Compound, Symmetry, experiment, Theory, Remark, E_form [eV atom⁻¹]
Mo3S4Se2, Cm, -, rVV10, -, -0.65
B-niobia, "C2/c, monoclinic", Nb2O5 (phase not stated): formation enthalpy -2.868 eV/atom (298 K), MACE-MPA-0 (machine-learned potential), -, -2.72
AsAu2InS4, "P1, triclinic", -, r2SCAN meta-GGA, -, -0.24
Au4Ti, "I4/mmm, tetragonal", -, PET-OMAD-S (machine-learned potential), -, -0.10
K2TeO4, I4/mmm, -, DFT-LDA, -, -1.75
BiCu3Te4, "I4/mmm, tetragonal", -, PET-OMat-S (machine-learned potential), -, 0.10
Li3Te4V, "P-43m, cubic", -, r2SCAN meta-GGA, -, -0.74
As2CdMgRb2, "P-4m2, tetragonal", -, PET-MAD-S 1.6 (machine-learned potential), -, -0.70
pyrite-type MgSe2, -, -, DFT (PBEsol), -, -0.84
As4Cd3P4Zn, "P1, triclinic", -, HSE06 hybrid DFT, -, -0.15
AsEu2Fe4P3, "Amm2, orthorhombic", -, DFT (PBEsol), -, -0.96
LiSeTeY, "R3m, rhombohedral", -, r2SCAN meta-GGA, -, -1.75
TiN, F-43m, "TiN (face-centred cubic, Fm-3m): formation enthalpy -336.6 kJ/mol (298 K)", TPSS, -, -1.44
B2CaNi2, "C2/c, monoclinic", -, DFT (PBEsol), -, -0.40
AlPdSi2Sr, "I-4m2, tetragonal", -, DFT-LDA, -, -0.66
As2Rb2Sn, "Ibam, orthorhombic", -, AM05, doubtful: it includes the strain energy of another functional's geometry, -0.39
ZnHg3Te4, R3m, -, r2SCAN+rVV10, doubtful: it includes the strain energy of another functional's geometry, -0.23
Cu2Ge4Sb5As, Cm, -, r2SCAN meta-GGA, -, 0.05
Fr2I5NbSe, "I4mm, tetragonal", -, PET-MAD-S 1.6 (machine-learned potential), -, -1.30
Al2Cu2Ga, "P-3m1, trigonal", -, DFT-LDA, -, -0.15
CaCuNP, "P4/nmm, tetragonal", -, DFT (PBEsol), -, -0.81
titanium monoaluminide, "Pmma, orthorhombic", "TiAl (P4/mmm): formation enthalpy -72.81 kJ/mol, or -0.3773 eV/atom", TPSS, -, -0.38
BiHf2SbZn2, "Imma, orthorhombic", -, r2SCAN+D3(BJ), -, -0.30
Br4HgV, "C2/m, monoclinic", -, DFT-LDA, not the ground state; doubtful: it includes the strain energy of another functional's geometry, -0.85
Mg4SnSe2Te3, R3m, -, r2SCAN meta-GGA, -, -0.97
HfScZn2, "Fm-3m, cubic", -, DFT (PBEsol), -, -0.27
Cs3HgRb3Te3Zn2, "Imm2, orthorhombic", -, DFT (PBEsol), -, -0.56
Co2Gd2Mn, "Immm, orthorhombic", -, HSE06 hybrid DFT, doubtful: it relaxed to a cell whose proportions differ from the given one's by over 8%, -0.05
BaRh3Sn2, P6/mmm, -, r2SCAN meta-GGA, -, -0.59
Al2As5B2In, "Imm2, orthorhombic", -, r2SCAN+SOC, -, -0.19
sodium zirconium oxide, "Cmmm, orthorhombic", "Na2ZrO3 (C2/c): formation enthalpy -1686 kJ/mol, or -2.913 eV/atom (powder, 298.15 K, hydrofluoric-acid solution calorimetry)", MACE-MPA-0 (machine-learned potential), -, -2.58
AuCuTi4, "P4/mmm, tetragonal", -, LAK, doubtful: it includes the strain energy of another functional's geometry, -0.19